With GGA-PBEsol, we obtain for the (010) face of PdNiGe2 (palladium nickel germanide) [Pmc21, no. 26] (18.0 Å thick) an E_vac − E_F of 4.4 eV.
With GGA-PBEsol, we obtain for a (001)-cut slab of Ni-Al compound NiAl2 (thickness ≈ 12 Å, indexed as {001} in the underlying tetragonal cell, Sn substituted for the outermost Al) an E_vac − E_F of 4.7 eV.
Calculations on the (101) face of BaIr2P2 (barium iridium phosphide) [I4/mmm, no. 139] (11.3 Å thick) with rSCAN yield an E_vac − E_F of 4.2 eV.
With r²SCAN, we obtain for a (11-20)-oriented ScBC surface [P63/mmc, no. 194] (8.7 Å thick) an E_vac − E_F of 3.4 eV.
With GGA-PBE, we obtain for the (100) face of Ni-Fe compound NiFe [C2/m, no. 12] (16.2 Å thick) an E_vac − E_F of 4.9 eV.
Calculations on a (001)-oriented beta-Ag2Te surface [P21/c, no. 14] (15.2 Å thick) with GGA-PBEsol yield an E_vac − E_F of 4.2 eV.
Calculations on the (100) surface of Hf4CN [Cmmm] (15.2 Å film) with GGA-PBE yield an E_vac − E_F of 3.6 eV.
With GGA-PBE, we obtain for Cl substituting for Te in a sheet of CuTe (25% Cl) (remark: doubtful) an E_vac − E_F of 4.9 eV.
With GGA-PBE, we obtain for the (100) face of Y-Sc-Pb compound YScPb [I4/mmm, no. 139] (6.7 Å thick) an E_vac − E_F of 3.5 eV.
Calculations on the (110) face of Ni-Cu-Al compound NiCuAl2 [P4/mmm, no. 123] (6.1 Å thick) with GGA-PBEsol yield an E_vac − E_F of 4.8 eV.
Calculations on the (010) face of TiIrO4 (titanium iridium oxide) [P21/c, no. 14] (9.2 Å thick) with PW91 yield an E_vac − E_F of 6.5 eV.
Calculations on a (0001)-oriented hcp Co surface [P63/mmc, no. 194] (10.1 Å thick) with r²SCAN yield an E_vac − E_F of 5.0 eV. As measured, the (0001) surface of Co (P63/mmc) has a work function of 5.1 eV (hcp, (0001) face, 300 K, photoemission).